Calculations on CdSnZn2Te4 in C2/m (+1% biaxial strain in the (010) plane) with HSE06 yield a theoretical band gap of 0.00 eV. With HSE12s, we obtain for KGaGe in P63/mmc (on the lattice of KGaSi) a theoretical band gap of 0.53 eV. Calculations on InScGe₂O₇ in C2 with evGW0@r2SCAN yield a theoretical band gap of 5.44 eV. With sX-LDA, we obtain for YMoN₃ in Cmcm a theoretical band gap of 1.18 eV. Calculations on Li₂ClBr in P4̄m2 (at 1 GPa) with DD-r2SCANH yield a theoretical band gap of 8.51 eV. With PBEsol, we obtain for NaLa₂TaS₆ in P2₁/c a theoretical band gap of 1.07 eV. With LDA, we obtain for TaNb₃Pt in Cm a theoretical band gap of 0.00 eV. Calculations on GaIn₄N₅ in Imm2 with GW (G₀W₀@r2SCAN) yield a theoretical band gap of 0.36 eV. Measurements on Ga0.2In0.8N (alloy, P63mc) find a band gap of 0.98 eV (film, 10 K, photoluminescence). Calculations on 3C-AlN (at 4 GPa) with vdW-DF2 yield a theoretical band gap of 3.82 eV. Experimentally, AlN (zincblende, F-43m) at ambient pressure has a band gap of 5.34 eV. Calculations on Cu3Au-type Ni₃In (-1% strain applied along the [110] axis) with PBEsol yield a theoretical band gap of 0.00 eV. When unstrained Ni3In (P63/mmc) is measured, the band gap is 0 eV (a metal, no gap). Calculations on NbCrN in P4/nmm with HSE12s yield a theoretical band gap of 0.00 eV. With PBEsol, we obtain for InTaO₄ in Cmmm (-1% strain applied along the [100] axis) a theoretical band gap of 2.49 eV.